Calculated properties

formula; space group; theory; net magnetization [Bohr magnetons per atom]; measured
KCu2P; P4/nmm; HSEsol; 0.0; -
M-TaGdO4; -; r2SCAN; 0.0; saturation moment per atom 1.147 μB (powder, saturating magnetisation at 2 K and 9 T)